We ran DFT (PBE) on Hf2NiZn3 (space group P6_3/mmc, hexagonal) and found that its net magnetization is 0.00 μB/atom. We ran PBE+D3(BJ) on 2H-GaS and found that its average volume per atom is 21.5 Å³/atom. In the lab, it shows a volume of 21.57 Å³/atom (diffraction). When Sc2TiFeO6 (space group Amm2, orthorhombic) is calculated with DFT (PBE), the maximum local spin moment is 3.440 Bohr magnetons. We ran DFT (PBE) on GaIn3P2Sb2 (space group R3m, rhombohedral) and found that its average volume per atom is 29.9 Å³/atom. When Mn5SbO12 (space group C2/m, monoclinic) ((001) in-plane biaxial strain of +1.2%) is calculated with PBE+D3(BJ), the maximum first-shell bond length around oxygen is 2.040 Å and the relative change in the (001) interplanar spacing is -1.083 %. We ran DFT (LDA) on SnSi3 (space group P3m1, trigonal) (remark: doubtful: it includes the strain energy of another functional's geometry) and found that its formation energy is 0.15 eV atom⁻¹. When B1 TiC (+2% strain applied along the [001] axis) is calculated with DFT (PBEsol), the lowest optical-branch frequency at the BZ center (negative for an imaginary mode) is 491.2 cm-1. We ran DFT (PBEsol) on TiIr3O8 (space group Cmmm, orthorhombic) and found that its average volume per atom is 10.6 Å³/atom. When pyrochlore Hg2Nb2O7 is calculated with DFT (PBE) (remark: without LO-TO splitting), the highest Γ-point phonon frequency is 853 cm-1. We ran DFT (LDA) on Tl2SiF6 (space group Fm-3m, cubic) ((111) in-plane biaxial strain of -3%) and found that its one-third of the trace of the high-frequency dielectric tensor is 2.728, its orientationally averaged refractive index in the long-wavelength limit is 1.652 and its optical anisotropy Δn (ne − no) is -0.005. Experimentally, unstrained Tl2SiF6 (Fm-3m) has a refractive index of 1.546 (powder, at 589 nm, grain immersion in white light). We ran DFT (PBEsol) on W2Mo (space group I4/mmm, tetragonal) and found that its DOS within ~0.2 eV of EF is 0.519 states/eV per atom, its mean Fermi velocity ⟨vF⟩ is 7.257 10⁵ m/s, its direction-averaged Drude plasma frequency is 7.823 eV, its in-plane Drude plasma frequency is 7.845 eV, its c-axis Drude plasma frequency is 7.780 eV and its directionally averaged resistivity–mean free path product is 7.429 10⁻¹⁶ Ω m². When Sc3Al2N5 (space group R-3m, rhombohedral) ((0001) in-plane biaxial strain of -4.5%) is calculated with DFT (PBE), the strain energy per atom is 75.54 meV atom⁻¹ and the mean in-plane stress (negative in compression) is -28.00 GPa. We ran PET-OMAD-S (machine-learned potential) on HfMoCN (space group P3m1, trigonal) (remark: without LO-TO splitting) and found that its highest Γ-point phonon frequency is 705 cm-1. When CdSe (space group P6_3/mmc, hexagonal) is calculated with PET-MAD-S 1.6 (machine-learned potential), the average volume per atom is 23.2 Å³/atom. Experiment gives CdSe (P63mc) a volume of 28.05 Å³/atom (diffraction). When IrNi2Cu2Al5 (space group Cm) (-1% biaxial strain in the (001) plane) is calculated with PET-OMat-S (machine-learned potential), the strain energy per atom is 2.332 meV atom⁻¹ and the mean in-plane stress (negative in compression) is -2.693 GPa. When Ti3SiSe8 (space group C2/m, monoclinic) is calculated with DFT (PBE), the DOS within ~0.4 eV of EF is 0.355 states/eV per atom. When a sheet of HfS2 (+3% uniaxial strain in its plane, at right angles to a shortest lattice vector, other dimensions held) is calculated with DFT (PBEsol), the average distance from each atom to its closest neighbor is 2.537 Å, the geometric thickness (center to center of the outermost atoms) is 2.850 Å, the shortest Hf nearest-neighbour distance is 2.537 Å and the maximum first-shell bond length around hafnium is 2.559 Å. When monoclinic Cu2GeS3 ((001) in-plane biaxial strain of +1%) is calculated with DFT (PBEsol), the average volume per atom is 18.2 Å³/atom. We ran DFT (PBEsol) on AuBiNb2O6 (space group Pmm2) (-4.5% biaxial strain in the (100) plane) and found that its unit-cell parameter a is 3.797 Å, its unit-cell edge length b is 7.258 Å, its cell length c is 4.442 Å, its D_calc is 9.330 g/cm^3, its average distance from each atom to its closest neighbor is 2.040 Å and its shortest Au nearest-neighbour distance is 2.671 Å. When HfTiS4 (space group P-3m1, trigonal) is calculated with SevenNet-l3i5+D3(BJ) (machine-learned potential), the second-order elastic constant C44 is 19.39 GPa and the Voigt-Reuss-Hill Poisson ratio ν_VRH is 0.206. We ran MACE-MPA-0 (machine-learned potential) on CuGaW2O8 (space group P2, monoclinic) (remark: without LO-TO splitting) and found that its highest Γ-point phonon frequency is 783 cm-1. When BaMn2Sb2 (space group I4/mmm) is calculated with DFT (PBE) (remark: not the ground state), the net magnetization is 1.42 μB/atom. We ran DFT (PBEsol) on CoPd (space group R-3m, rhombohedral) (+1.5% strain applied along the [0001] axis) and found that its DOS within ~0.2 eV of EF is 1.166 states/eV per atom, its mean Fermi velocity ⟨vF⟩ is 3.412 10⁵ m/s, its DOS spin polarization near EF is -73.77 % and its maximum local spin moment is 1.972 Bohr magnetons. In the lab, unstrained Co0.5Pd0.5 (alloy, Fm-3m) shows an ordered moment of 1.97 μB (for Co, magnetic diffuse neutron scattering). We ran PET-OMat-S (machine-learned potential) on PtNi3GeSi (space group P3m1) and found that its incompressibility is 193 GPa. When In5AlN2Sb4 (space group P3m1, trigonal) is calculated with DFT (PBE), the D_calc is 5.511 g/cm^3, the average distance from each atom to its closest neighbor is 2.488 Å, the unit-cell parameter a is 4.268 Å, the cell length c is 21.32 Å and the mean distance between the nitrogen site and the 4 closest atoms is 2.374 Å. When NaBaHfBiO6 (space group F-43m) (-2.25% uniaxial strain along [110]) is calculated with DFT (PBE), the computed band gap is 1.27 eV. When WRu (space group P-6m2, hexagonal) is calculated with vdW-DF-C09, the formation energy is 0.09 eV atom⁻¹. We ran DFT (PBEsol) on BaCuHfO4 (space group I4mm, tetragonal) (at a pressure of 8 GPa) (remark: doubtful) and found that its DOS within ~0.2 eV of EF is 0.100 states/eV per atom. When CoNiB (space group Fmmm) (-1.2% biaxial strain in the (100) plane) is calculated with DFT (PBEsol), the maximum first-shell bond length around nickel is 2.656 Å and the relative change in the (100) interplanar spacing is 1.054 %. We ran SevenNet-l3i5 (machine-learned potential) on Li4Cd2PbSn (space group R-3m) and found that its incompressibility is 31 GPa. We ran MACE-MPA-0 (machine-learned potential) on YNbO4 (space group I-4m2, tetragonal) (+2% strain applied along the [110] axis) and found that its average volume per atom is 15.4 Å³/atom. When unstrained YNbO4 (C2/c) is measured, the volume is 12.36 Å³/atom (diffraction). When 1T-NiTe2 (space group P-3m1, trigonal) (-3% strain applied along the [0001] axis) is calculated with PBE+D3(BJ), the average volume per atom is 21.4 Å³/atom. As measured, unstrained NiTe2 (P-3m1) has a volume of 22.94 Å³/atom (diffraction).